{"formula": "CdPb₄Te₅", "sg": "Immm, orthorhombic", "xc": "HSE06", "mass per unit volume [g/cc]": 7.875, "average nearest-neighbor distance [Å]": 3.157, "cell length a [Å]": 4.537, "b-axis lattice constant [Å]": 6.478, "cell length c [Å]": 22.66, "mean Cd-site bond distance (CN = 6) [Å]": 3.119}
{"formula": "Sr₄Te₃", "sg": "R3̄m, rhombohedral", "xc": "r2SCAN-L", "calculated VBM–CBM gap [eV]": 0.00}
{"formula": "Ba₂O₆TaTi", "sg": "P4/mmm, tetragonal", "xc": "PBEsol", "C33 [GPa]": 351.7, "C44 [GPa]": 102.9, "Voigt-Reuss-Hill Poisson ratio ν_VRH": 0.249, "longitudinal wave velocity of the polycrystalline aggregate [km s⁻¹]": 6.531, "S-wave velocity of the polycrystalline material [km s⁻¹]": 3.775, "Debye temperature Θ_D from the average sound velocity [K]": 529.7}
{"formula": "Mg2GeO4", "sg": "Fd-3m", "xc": "r2SCAN", "mean clamped-ion dielectric constant": 3.168, "direction-averaged n(0)": 1.780, "n_e − n_o": 0.000, "measured": "refractive index = 1.769 (powder, at 589 nm, grain immersion in white light)"}
{"formula": "LiBiH6", "sg": "P312", "xc": "PET-MAD-S 1.6 (machine-learned potential)", "C44 [GPa]": 14.93, "Voigt-Reuss-Hill Poisson ratio ν_VRH": 0.253, "longitudinal wave velocity of the polycrystalline aggregate [km s⁻¹]": 2.911, "S-wave velocity of the polycrystalline material [km s⁻¹]": 1.675, "Debye temperature Θ_D from the average sound velocity [K]": 250.0}
{"formula": "Ag3PS4", "sg": "Pmn21", "xc": "DD-RSH-CAM", "calculated VBM–CBM gap [eV]": 2.65, "measured": "band gap = 2.43 eV (powder, diffuse reflectance)"}
{"formula": "N₃RuZr₂", "sg": "P3̄m1, trigonal", "case": "on the lattice of Zr2NbN3", "xc": "HSE06", "calculated VBM–CBM gap [eV]": 0.00}
{"formula": "BeHgZnTe3", "sg": "Imm2", "xc": "HSE06", "mean atomic volume [Å3/atom]": 28.6}
{"formula": "BrCl₂Cs", "sg": "R3̄m, rhombohedral", "xc": "PBEsol", "min. optical phonon freq. at Γ (imag. as negative) [1/cm]": 53.24, "mean clamped-ion dielectric constant": 3.443, "direction-averaged n(0)": 1.855, "n_e − n_o": 0.569}
{"formula": "ScHfN2", "sg": "P63/mmc", "xc": "MACE-MPA-0 (machine-learned potential)", "Voigt–Reuss–Hill shear modulus [GPa]": 148.7, "Young's modulus (Voigt–Reuss–Hill average) [GPa]": 363.3, "C11 [GPa]": 465.4, "C12 [GPa]": 119.2, "C13 [GPa]": 84.33, "C33 [GPa]": 455.8}
{"formula": "CSi₇", "sg": "P4̄m2, tetragonal", "xc": "MS1", "mean atomic volume [Å3/atom]": 17.5}
{"formula": "Cl₄InK₂Tl", "sg": "P2/m, monoclinic", "xc": "r2SCAN", "formation enthalpy [eV/atom]": -1.64}
{"formula": "BFTe", "sg": "R3m, rhombohedral", "xc": "HSE06+D3(BJ)", "calculated VBM–CBM gap [eV]": 2.65}
{"formula": "SrGeCl", "sg": "R-3m", "xc": "PBEsol", "Voigt–Reuss–Hill shear modulus [GPa]": 10.53, "Young's modulus (Voigt–Reuss–Hill average) [GPa]": 26.32, "C11 [GPa]": 58.59, "C12 [GPa]": 25.92, "C13 [GPa]": 9.00, "C33 [GPa]": 11.21}
{"formula": "Sc2AsO2", "sg": "I4/mmm", "xc": "HSE06", "C33 [GPa]": 171.8, "C44 [GPa]": 6.67, "Voigt-Reuss-Hill Poisson ratio ν_VRH": 0.378}
{"formula": "In₂O₆SnZn", "sg": "R3, rhombohedral", "case": "-1.2% uniaxial strain along [0001]", "xc": "r2SCAN0", "calculated VBM–CBM gap [eV]": 4.10}
{"formula": "PdTa₅", "sg": "Cmmm, orthorhombic", "xc": "LDA+SOC", "electronic DOS in a window of about ±0.2 eV centered on the Fermi energy [states/eV per atom]": 0.882}
{"formula": "Ge₂Si₂Y", "sg": "P3̄m1, trigonal", "xc": "PBEsol+SOC", "electronic DOS in a window of about ±0.2 eV centered on the Fermi energy [states/eV per atom]": 0.537}
{"formula": "CNiPtY₂", "sg": "P4/mmm, tetragonal", "xc": "MACE-MPA-0 (machine-learned potential)", "min. optical phonon freq. at Γ (imag. as negative) [1/cm]": 41.65}
{"formula": "Hg₃Te₄Zn", "sg": "R3m, rhombohedral", "xc": "MACE-MPA-0 (machine-learned potential)", "remark": "without LO-TO splitting", "top zone-centre optical mode [1/cm]": 159}
{"formula": "CNNb₂W₂", "sg": "P3m1, trigonal", "xc": "r2SCAN", "mean atomic volume [Å3/atom]": 13.1}
{"formula": "Cu3Au-type Pt₃Zr", "xc": "PET-OMat-S (machine-learned potential)", "formation enthalpy [eV/atom]": -1.04, "measured": "Pt3Zr (P63/mmc): formation enthalpy = -552 kJ/mol (298 K)"}
{"formula": "AuLaYZn", "sg": "P4mm, tetragonal", "xc": "HSE06", "Debye temperature Θ_D from the average sound velocity [K]": 212.9}
{"formula": "B₂CdGeO₆", "sg": "R3̄, rhombohedral", "case": "on the lattice of MgB2GeO6", "xc": "HSE06+BSE", "refractive index at λ = 589 nm from the Bethe–Salpeter equation": 1.921}
{"formula": "GaAl6P4As3", "sg": "R3m", "case": "+1% biaxial strain in the (11-20) plane", "xc": "r2SCAN", "mean atomic volume [Å3/atom]": 21.8}
{"formula": "Pd₅Tl", "sg": "Cmmm, orthorhombic", "xc": "PET-OMat-S (machine-learned potential)", "Voigt–Reuss–Hill shear modulus [GPa]": 35.61, "Young's modulus (Voigt–Reuss–Hill average) [GPa]": 98.50, "Voigt-Reuss-Hill Poisson ratio ν_VRH": 0.383, "longitudinal wave velocity of the polycrystalline aggregate [km s⁻¹]": 3.887, "S-wave velocity of the polycrystalline material [km s⁻¹]": 1.693, "Debye temperature Θ_D from the average sound velocity [K]": 224.1}
{"formula": "InO₃Y", "sg": "Pna2₁, orthorhombic", "xc": "r2SCAN", "calculated minimum direct band gap [eV]": 3.380}
{"formula": "POFCl2", "sg": "P21/c", "xc": "GW (G₀W₀@HSE06)", "calculated minimum direct band gap [eV]": 9.450}
{"formula": "Ge₉Pb", "sg": "Cm, monoclinic", "xc": "MACE-MPA-0 (machine-learned potential)", "compression modulus [GPa]": 61}
{"formula": "AsGaIn₅NP₄", "sg": "R3, rhombohedral", "xc": "MACE-MPA-0+D3(BJ) (machine-learned potential)", "Voigt–Reuss–Hill shear modulus [GPa]": 28.63, "Young's modulus (Voigt–Reuss–Hill average) [GPa]": 76.33, "C11 [GPa]": 119.3, "C12 [GPa]": 63.05, "C13 [GPa]": 48.11, "C33 [GPa]": 127.7}
{"formula": "NiAs-type PtSn", "sg": "P6₃/mmc, hexagonal", "case": "+0.75% biaxial strain in the (0001) plane", "xc": "HSE06", "min. optical phonon freq. at Γ (imag. as negative) [1/cm]": 73.60}
{"formula": "LaAgSi", "sg": "I41md", "case": "-2.4% biaxial strain in the (001) plane", "xc": "PET-MAD-S 1.6 (machine-learned potential)", "mean atomic volume [Å3/atom]": 22.9}